Calculated properties

We ran DFT-HSE06 on VRh2Pt in Ama2 and found that its formation energy is -0.52 eV/atom.
When tetragonal VMoN in P4/nmm, no. 129 is calculated with r2SCAN+SOC, the formation energy is -0.74 eV/atom.
When Mg2Cd3HgSe6 in P3m1 is calculated with AM05, the formation energy is -0.72 eV/atom.
We ran DFT-r2SCAN on tetragonal Hf3Pd2Zn in P4mm, no. 99 and found that its formation energy is -0.50 eV/atom.
When BaPtInSn2 in Imm2 is calculated with r2SCAN+D3(BJ)+SOC, the formation energy is -0.73 eV/atom.
We ran RPA@r2SCAN on LiHgBiF6 in P3 (remark: doubtful: it includes the strain energy of another functional's geometry) and found that its formation energy is -2.27 eV/atom.
When trigonal W2Mo4C5Si in P3m1, no. 156 is calculated with DFT-HSE06 (remark: doubtful: it includes the strain energy of another functional's geometry), the formation energy is -0.12 eV/atom.
We ran r2SCAN+SOC on trigonal SrLa in P-3m1, no. 164 and found that its formation energy is 0.08 eV/atom.
We ran DFT (LDA) on V3TaRu2 in P4/mmm and found that its formation energy is -0.18 eV/atom.
We ran LAK on rhombohedral Pt3Ag5 in R-3m, no. 166 and found that its formation energy is -0.06 eV/atom.
Measurements on MoPbO4 (I41/a) find a formation enthalpy of -1060 kJ/mol (solution calorimetry). We ran DFT-HSE06 on MoPbO4 in P213 and found that its formation energy is -1.77 eV/atom.
We ran r2SCAN-L on hexagonal HfPdIn in P63/mmc, no. 194 (remark: doubtful: it includes the strain energy of another functional's geometry) and found that its formation energy is -0.47 eV/atom.